Computed values

PBE+D3(BJ) run on SnS2 (tin disulfide) (space group Fd-3m), neutral vacant S site, 24-atom cell, S-rich (remark: doubtful: it includes the strain energy of another functional's geometry) finished: formation energy E_f = 1.74 eV
PBE run on rhombohedral barium titanate (space group R3m), vanadium dopant on a Ti site, 1 in 7 finished: unit cell dimension a = 5.733 Å, c-axis length = 7.070 Å, average of the 3 shortest interatomic distances from the doping site = 1.844 Å, volume change per atom = -0.907 %
PBE run on PtPd2Ni3Si3 (010) (space group Amm2), 21.3 Å film finished: electron work function = 4.73 eV
PBE run on IrTe2 (iridium ditelluride) (space group C2/m) finished: average volume per atom = 24.7 Å³/atom [measured: IrTe2 (C2): volume = 23.77 Å³/atom (100 K, diffraction)]